Computed values

Formula, Space group, Case, Method, Remark, Formation energy from the elements [eV atom⁻¹], measured
D023 ZrAl3, I4/mmm, -, PET-OMat-S (machine-learned potential), -, -0.47, "formation enthalpy = -206 kJ/mol (at 298 K, by solution calorimetry)"
AGS, P3m1, -, DFT (LDA), doubtful: it includes the strain energy of another functional's geometry, -0.49, "AgGaS2 (I-42d): formation enthalpy = -302.8 kJ/mol (298 K, EMF)"
Ru2SiGe, Fm-3m, 1 + 1 superlattice, DFT-HSE06, -, -0.61, -
LuScSe4, P4mm, 3 + 3 superlattice, DFT-PBEsol, -, -1.42, -
La2ScGaC, P4/mmm, -, DFT-PBEsol, -, -0.33, -
LaCdSi, I4_1md, -, PET-MAD-S 1.6 (machine-learned potential), -, -0.55, -
NbVMo2B4, Amm2, -, PET-OMAD-S (machine-learned potential), -, -0.72, -
MoWRhCo, Pmmm, periodic 2/2 multilayer, BEEF-vdW, doubtful: it includes the strain energy of another functional's geometry, -0.02, -
HfTiAg2, Pmm2, 3 + 3 superlattice, DFT-PBEsol, -, -0.10, -
SnPbSb2O4Cl2, Amm2, -, MACE-MPA-0 (machine-learned potential), -, -1.43, -
Li4SiGeTe6, Pmm2, periodic 2/2 multilayer, PET-OMAD-S+D3(BJ) (machine-learned potential), -, -0.43, -
L12 VCo3, -, -, DFT-r2SCAN, -, -0.02, -
CrFeIr6, P4/mmm, 1 + 1 superlattice, SCAN, doubtful: it includes the strain energy of another functional's geometry, -0.22, -
cubic potassium niobium oxide, -, -, RPA@r2SCAN, -, -2.68, "KNbO3 (orthorhombic perovskite, Amm2): formation enthalpy = -1336 kJ/mol (powder, 298 K, oxide melt solution calorimetry with thermochemical cycle)"
VPt, P4/mmm, -, DFT-r2SCAN, -, -0.62, -
SrMgSb, I4/mmm, -, DFT-PBEsol, -, -0.76, -